PET-OMAD-S (machine-learned potential) gives Hf2PdN (space group R3m) (remark: without LO-TO splitting) a top zone-centre optical mode of 528 cm⁻¹.
DFT-r2SCAN gives BaLaCa₂Pt (space group P4/mmm) an out-of-plane (c-axis) ρλ product of 23.25 10⁻¹⁶ Ω m².
Experiment gives LaAlO3 (R-3c) a band gap of 5.6 eV (perovskite). TPSSh gives rhombohedral LaAlO3 (space group R-3c) a theoretical bandgap energy of 4.88 eV.
DFT-PBEsol predicts that ZrPtZn₂ (space group F4̄3m) has an elastic stiffness coefficient c44 of 58.09 GPa, a direction-averaged Drude plasma frequency of 2.780 eV, a direction-averaged resistivity scaling figure of merit (ρ0λ) of 23.56 10⁻¹⁶ Ω m² and a Poisson's ratio (Hill) of 0.413.
DFT-HSE06 predicts that antiperovskite Ti₃AlC (+1.2% biaxial strain in the (001) plane) has a lowest ω_opt(Γ) (< 0 if imaginary) of 208.2 cm⁻¹.
r2SCAN+D3(BJ)-ATM gives Mg₂SO (space group Cmmm) (+3.6% shear strain between [010] and [100]) an E_strain of 0.984 meV atom⁻¹ and a shear stress of 0.516 GPa.
DFT-HSE06 gives YCuSe₂ (space group C2/m) (on the lattice of ScCuSe2) a theoretical minimum direct energy gap of 1.679 eV.
DFT-r2SCAN gives CaIn₂Bi (space group C2/m) a density of states within about 0.4 eV of the Fermi energy of 0.413 states/eV per atom.
Experimentally, unstrained BN (F-43m) has a volume of 5.91 Å³/atom (diffraction). rev-vdW-DF2 predicts that BN (space group Fmm2) (+1% biaxial strain in the (010) plane) has a volume of 9.1 A^3/atom.
r2SCAN+rVV10 gives NiPtAu₂ (space group P2/m) a density of states within about 0.4 eV of the Fermi energy of 0.652 states/eV per atom, a spin polarization P close to the Fermi level of -49.57 %, a largest local magnetic moment (spin contribution) of 0.969 μ_B and an E_mix (ref. PtAu and NiAu, both R3̄m) of -19.16 meV atom⁻¹.
DFT (LDA) gives Cs2KZrOH5 (space group I4mm) (-0.5% uniaxial strain along [100]) a theoretical minimum direct energy gap of 2.113 eV.
DFT-r2SCAN gives Al3BNP3 (space group Cm) (at 2 GPa) (remark: without LO-TO splitting) a top zone-centre optical mode of 700 cm⁻¹.
EAM (force field) gives β1-Cu₃Al (space group Fm3̄m) (+0.75% uniaxial strain along [111]) a volume of 11.3 A^3/atom.
MACE-MPA-0 (machine-learned potential) gives SrLi₂SiTe₄ (space group I4̄2m) (+1.6% biaxial strain in the (001) plane) a volume of 30.5 A^3/atom.
HSE12 gives Ge₄Se₃Te (space group Cmmm) a volume of 23.3 A^3/atom.
PET-OMat-S (machine-learned potential) predicts that Si₃C (space group Imm2) has a lowest ω_opt(Γ) (< 0 if imaginary) of 96.25 cm⁻¹.
DFT-HSE06 predicts that TiTaGaC (space group P3̄m1) has a volume of 13.8 A^3/atom.
DFT-r2SCAN gives MgZn₇S₆O₂ (space group P3m1) an electron band mass of 0.21 m0.
PET-OMat-S (machine-learned potential) gives Ba₂IrZnO₆ (space group Fm3̄m) (-2% biaxial strain in the (001) plane) (remark: not the ground state) a lowest ω_opt(Γ) (< 0 if imaginary) of 60.75 cm⁻¹.
optB88-vdW gives AgSc₄Zr (space group P4/mmm) (on the lattice of MgSc4Zr) a density of states within about 0.2 eV of the Fermi energy of 1.630 states/eV per atom.
DFT (LDA) gives HfAuZnIn (space group F-43m) a theoretical bandgap energy of 0.00 eV.
PET-OMAD-S (machine-learned potential) gives ZnAlBO₄ (space group I4̄) (-1.6% biaxial strain in the (001) plane) an E_strain of 2.761 meV atom⁻¹ and an average in-plane normal stress (+ tensile, − compressive) of -2.717 GPa.
DFT-HSE06 predicts that NbOsP (space group F4̄3m) has a volume of 16.6 A^3/atom.
DFT-HSE06 gives WRu₃Si₄ (space group R3) (+0.75% shear strain between [11-20] and [1-100]) a density of states within about 0.2 eV of the Fermi energy of 0.324 states/eV per atom, an E_strain of 0.320 meV atom⁻¹ and a shear stress of 1.027 GPa.